Calculated properties

When Lu₃MgCo₂ (space group No. 123) is calculated with r²SCAN, the formation energy from the elements is -0.19 eV atom⁻¹.

Experimentally, CaTaN2 (R-3m) has a formation enthalpy of -643.7 kJ/mol, or -1.668 eV/atom (powder, high-temperature oxide melt drop solution calorimetry). We ran r²SCAN on CaTaN₂ (space group No. 166) and found that its formation energy from the elements is -1.43 eV atom⁻¹.

When BaCaBiSbO₆ (space group No. 16) is calculated with r²SCAN, the formation energy from the elements is -2.21 eV atom⁻¹.

When stannite Cu₂HgSnSe₄ (space group No. 121) is calculated with r²SCAN, the formation energy from the elements is -0.33 eV atom⁻¹.